Calculated properties

With DFT-LDA, we obtain for the (001) face of FeB-type TiB (9.0 Å film) a mean density of states in a window of roughly ±0.2 eV centred on E$_F$ of 0.740 states/eV per atom.
With r²SCAN+D3(BJ), we obtain for PAsO$_4$ (space group Pnma, no. 62) an a-axis length of 8.304 angstrom, a unit cell dimension b of 5.034 angstrom, a cell parameter along the c axis of 7.116 angstrom, a mass density of 3.794 g/cm^3, a ⟨d$_{NN}$⟩ of 1.576 angstrom and an average interlayer spacing of 4.152 angstrom. Experiment gives it a = 8.431, b = 5.023, c = 7.204 Å (diffraction, on the paper's own axes).
With SCAN, we obtain for Ge substituting for Al (site 1 of 2) in Nb3Mo3Al2 (space group Pmm2) (25% Ge) (remark: doubtful) a mean density of states in a window of roughly ±0.4 eV centred on E$_F$ of 0.672 states/eV per atom.
With DFT (PBE), we obtain for a Hg-on-Cu substitution in chalcopyrite CuGaSe$_2$ (1 in 8) (remark: doubtful: it includes the strain energy of another functional's geometry) a substitution energy of 1.11 eV.
Calculations on an In-on-Ga substitution in GaAl$_2$N$_3$ (space group Cmc2$_1$, no. 36) (1 in 4) with DFT-LDA (remark: doubtful: it includes the strain energy of another functional's geometry) yield a substitution energy of 1.58 eV.
With DFT (PBE), we obtain for the (001) surface of tetragonal WSi2 (space group I4/mmm) (7.8 Å film) a ⟨d$_{NN}$⟩ of 2.565 angstrom, a film thickness (nucleus to nucleus) of 6.405 angstrom and a shortest interatomic contact of 2.564 angstrom.
Calculations on the (110) face of anatase TiO$_2$ (4.0 Å film) with DFT (PBE) yield a calculated E$_g$^dir of 1.851 eV. In experiments on bulk TiO2 (anatase, I41/amd), the smallest direct gap is 3.5 eV.
Calculations on the (11-20) face of NaGdSSe (space group R3m, no. 160) (4.1 Å film) with DFT (PBEsol) yield an E$_{surf}$ of 0.66 J/m^2.
Calculations on InGa2Al2Sb5 (space group R3m) with MACE-MPA-0+D3(BJ) (machine-learned potential) yield an E$_{form}$ of -0.08 eV/atom.
With PET-OMat-S (machine-learned potential), we obtain for the (10-10) face of ω-Ti (16.7 Å film) an E$_{surf}$ of 1.96 J/m^2. When Ti (P63/mmc) is measured, the mean surface energy is 1.7 J/m².
Calculations on the (001) surface of SrCaGe (space group Pnma) (18.4 Å film) with DFT (PBE) yield a calculated energy gap of 0.15 eV.
With DFT (PBE), we obtain for GeSi$_5$ (space group P3m1, no. 156) a V/N of 20.9 Å^3/atom.
With DFT (PBEsol), we obtain for the (11-20) face of GaAlN$_2$ (space group R3m, no. 160) (6.3 Å film) an electron affinity of 3.78 eV.
With r2SCAN meta-GGA, we obtain for Si4Sn3Ge (space group P-43m) a mean density of states in a window of roughly ±0.4 eV centred on E$_F$ of 0.019 states/eV per atom.
With rev-vdW-DF2, we obtain for a 2D form of r-BN (5 layers) a calculated E$_g$^dir of 4.079 eV. As measured, BN (hexagonal (layered), P63/mmc) has a smallest direct gap of 6.42 eV (film, 300 K, photocurrent excitation spectroscopy).
With HSE06 hybrid DFT, we obtain for the (001) surface of anatase-type SnO2 (space group I41/amd) (5.2 Å film) (remark: doubtful: the step to a band edge, which was taken from another method's bands, may not hold here) a calculated E$_g$^dir of 0.906 eV. Experimentally, bulk SnO2 (rutile, P42/mnm) has a band gap of 3.8 eV (powder, UV-vis-NIR diffuse reflectance).